DFT results

Co<sub>3</sub>Ni<sub>4</sub>Cu [P3m1, trigonal], under biaxial strain of -2% in the (10-10) plane by DFT-PBEsol -> cell volume per atom 10.3 A^3/atom
Na2InCrO4 [C2/m], +0.75% biaxial strain in the (001) plane by DFT-PBE -> magnetic moment 0.38 μB/atom
hcp cadmium, -4.5% biaxial (10-10) strain at constant perpendicular cell length by DFT-PBEsol (remark: doubtful) -> mean Fermi velocity ⟨v<sub>F</sub>⟩ 13.44 10⁵ m/s, total energy per atom referenced to zero strain 48.37 meV/atom
La<sub>2</sub>CoGeO<sub>6</sub> [P4/mmm, tetragonal] by PW91+U -> magnetic moment 0.30 μB/atom
Ge<sub>5</sub>SiN<sub>8</sub> [I-4, tetragonal] by DFT-PBEsol -> Voigt–Reuss–Hill shear modulus 107.5 GPa, Young's modulus (Voigt–Reuss–Hill average) 274.4 GPa, elastic constant C<sub>11</sub> 283.4 GPa, elastic constant C<sub>12</sub> 164.8 GPa, elastic constant C<sub>13</sub> 164.1 GPa
Sn<sub>2</sub>GePb<sub>5</sub> [P3m1, trigonal] by DFT-r2SCAN -> electronic density of states near the Fermi level (within about 0.4 eV) 0.241 states/eV per atom
cubic barium stannate, under biaxial strain of -1.5% in the (111) plane by DFT-PBE (remark: doubtful) -> hole effective mass (harmonic mean over directions) 1.019 m_0
Ti<sub>8</sub>N<sub>5</sub> [P-4m2, tetragonal], +1.5% biaxial (100) strain at constant perpendicular cell length by DFT-r2SCAN -> calculated bandgap energy 0.00 eV
hafnium oxide (HfO<sub>2</sub>) [P4<sub>2</sub>/nmc, tetragonal], under biaxial strain of +2% in the (001) plane by vdW-DF-cx -> min. optical phonon freq. at Γ (imag. as negative) -55.75 1/cm
zinc-blende ZnS [F-43m] by DFT-PBE -> ΔE<sub>f</sub> -0.82 eV/atom [experiment: formation enthalpy = -206.1 kJ/mol]
HfNbCrN<sub>3</sub> [P3m1, trigonal], +1% [0001] uniaxial strain by DFT-PBEsol -> unit-cell edge length a 3.084 Å, lattice constant c 7.392 Å, mass density 9.966 g/cm3, average nearest-neighbor distance ⟨d<sub>NN</sub>⟩ 2.139 Å, shortest N–neighbor distance in the first coordination shell 2.057 Å, longest N bond length in the first coordination shell 2.222 Å
NaPb [P4/mmm, tetragonal] by optB88-vdW -> electronic density of states near the Fermi level (within about 0.2 eV) 0.481 states/eV per atom, mean Fermi velocity ⟨v<sub>F</sub>⟩ 10.08 10⁵ m/s